DFT results

HfSe2 (space group P-3m1), at p = 2 GPa | r²SCAN | theoretical bandgap: 0.3 eV [experiment: HfSe2 (P-3m1): band gap 1.13 eV (n-type)]
Au (space group Fm-3m) | PET-OMat-S (machine-learned potential) | polycrystalline shear modulus in the Voigt-Reuss-Hill approximation: 2.34 GPa | Young's modulus E in the Hill approximation: 6.97 GPa | single-crystal elastic constant C11: 132.3 GPa | single-crystal elastic constant C12: 131.1 GPa | single-crystal elastic constant C44: 5.14 GPa | Poisson's ratio νH in the Hill approximation: 0.491 [experiment: shear modulus 28 GPa (fcc, 293 K), Young's modulus 74.5 GPa (electrodeposit), C11 192.5 GPa (single crystal, 300 K), C12 162.98 GPa (single crystal, 296.5 K), C44 42 GPa (cubic, single crystal, 296.5 K), Poisson's ratio 0.42 (hard drawn)]
rhombohedral GeTe | PBEsol | single-crystal elastic constant C33: 57.19 GPa | single-crystal elastic constant C44: 41.44 GPa | Poisson's ratio νH in the Hill approximation: 0.200 | longitudinal wave velocity of the polycrystalline aggregate: 3.749 km/s | transverse elastic wave velocity in the polycrystal: 2.297 km/s | Debye temperature from elastic wave velocities: 254.0 K [experiment: Poisson's ratio 0.27 (resonant ultrasound spectroscopy at room temperature), longitudinal speed of sound 3.3 km/s (polycrystal, resonant ultrasound spectroscopy), transverse speed of sound 1.8 km/s (polycrystal, resonant ultrasound spectroscopy), Debye temperature 215.3 K (rhombohedral, ceramic, 300 K, from elastic constants, derived from ultrasonic sound velocities)]
TiScAl2O6 (space group R3) | SevenNet-0 (machine-learned potential) | formation energy from the elements: -3.1 eV/atom
V3S4Se2 (space group P-3m1), +0.5% strain applied along the [11-20] axis | PBE+D3(BJ) (remark: doubtful) | net magnetization: 0.1 μB/atom
tetragonal TlSe (space group I4/mcm) | PBE | cell parameter a: 8.254 Å | c-axis length: 7.152 Å | density: 7.726 g/cm³ | average nearest-neighbor distance: 2.930 Å | shortest distance between thallium and a neighbouring atom: 2.732 Å [experiment: a = 8.024 Å (B37), density 8.15 g/cm³ (tetragonal)]
hcp Ni, non-spin-polarized | PBE (remark: doubtful) | density of states within about 0.4 eV of the Fermi energy: 2.291 states/eV per atom
Ag, at p = 2 GPa | PBEsol | volume per atom: 16 Å³/atom [experiment: Ag (Fm-3m) at ambient pressure: volume 17.06 Å³/atom (diffraction)]
PtPd (space group Pm-3m), same cell size and shape as CoPd | r²SCAN | density of states within about 0.2 eV of the Fermi energy: 0.914 states/eV per atom | average band velocity magnitude at EF: 6.199 10⁵ m/s
CdGeSe2 (space group P4mm) | LDA (remark: doubtful: it includes the strain energy of another functional's geometry) | formation energy from the elements: 0.0 eV/atom
Li2S (space group Fm-3m), same cell size and shape as Li2Se | PBEsol | electron effective mass: 0.43 m_0
Hf2GeSiO8 (space group I-4), biaxially strained by +1.5% in the (110) plane | HSE06@PBE | theoretical minimum direct band gap: 6.425 eV
ScCu2GaO4 (space group P-3m1) | SCAN | theoretical bandgap: 1.5 eV
Mg3SeTe2 (space group Imm2) | MACE-MPA-0 (machine-learned potential) | volume per atom: 32 Å³/atom
ordered Ge0.75Si0.25 (space group R3m), biaxially strained by -2% in the (10-10) plane | PET-OMAD-S (machine-learned potential) (remark: without LO-TO splitting) | highest phonon wavenumber at q = 0 (without LO–TO splitting): 400 cm⁻¹
ω-Ti, (11-20)-plane biaxial strain: +1.6%, cell clamped out of plane | MACE-MPA-0 (machine-learned potential) | lowest optical phonon frequency at Γ (imaginary shown as negative): 83.95 cm⁻¹